{"formula": "Si", "sg": "C2/m, monoclinic", "observed": "Si (Fd-3m): volume 20.02 Å³/atom (298 K, diffraction)", "xc": "PET-OMAD-S (machine-learned potential)", "V/N [Å³ per atom]": 20.8}
{"formula": "Cs2O", "sg": "R-3m, rhombohedral", "observed": "volume 33.10 Å³/atom (diffraction)", "xc": "GGA-PBE", "V/N [Å³ per atom]": 39.5}
{"formula": "hcp Zn", "observed": "volume 15.21 Å³/atom (diffraction)", "xc": "GGA-PBEsol", "V/N [Å³ per atom]": 13.9}
{"formula": "NbTaLi2O6", "sg": "R3, rhombohedral", "xc": "SevenNet-0 (machine-learned potential)", "V/N [Å³ per atom]": 11.0}
{"formula": "HfAg2BaO4", "sg": "C2/m, monoclinic", "xc": "GGA-PBEsol", "V/N [Å³ per atom]": 17.5}
{"formula": "Ga3InSeS3", "sg": "P3m1, trigonal", "xc": "PBE+D3(BJ)", "V/N [Å³ per atom]": 23.6}
{"formula": "MnCa3O4", "sg": "C2/m, monoclinic", "xc": "rigid-ion Morse (force field)", "V/N [Å³ per atom]": 13.0}
{"formula": "InAl2YN4", "sg": "Pmmm, orthorhombic", "xc": "GGA-PBEsol", "V/N [Å³ per atom]": 11.3}
{"formula": "hexagonal ZnTe", "sg": "P63mc, hexagonal", "observed": "volume 27.59 Å³/atom (diffraction)", "xc": "GGA-PBEsol", "V/N [Å³ per atom]": 28.0}
{"formula": "Cd2Hg8S8TeSe", "sg": "Pm", "xc": "DFT-LDA", "V/N [Å³ per atom]": 25.9}
{"formula": "chalcopyrite SnCdP2", "sg": "I-42d, tetragonal", "xc": "DFT-LDA", "V/N [Å³ per atom]": 24.4}
{"formula": "GaNi2As", "sg": "Pmn21, orthorhombic", "xc": "PET-OMat-S (machine-learned potential)", "V/N [Å³ per atom]": 13.7}
{"formula": "BiSbTe3", "sg": "P21/m, monoclinic", "xc": "PBE+D3(BJ)", "V/N [Å³ per atom]": 33.0}
{"formula": "Cu2AgCo", "sg": "P-6m2, hexagonal", "xc": "GGA-PBEsol", "V/N [Å³ per atom]": 12.6}
{"formula": "InCuSe2", "sg": "R3m, rhombohedral", "observed": "InCuSe2 (I-42d): volume 24.26 Å³/atom (diffraction)", "xc": "GGA-PBEsol", "V/N [Å³ per atom]": 24.0}
{"formula": "TaNi3", "sg": "Pmmn", "observed": "volume 12.34 Å³/atom (diffraction)", "xc": "SevenNet-l3i5 (machine-learned potential)", "V/N [Å³ per atom]": 12.3}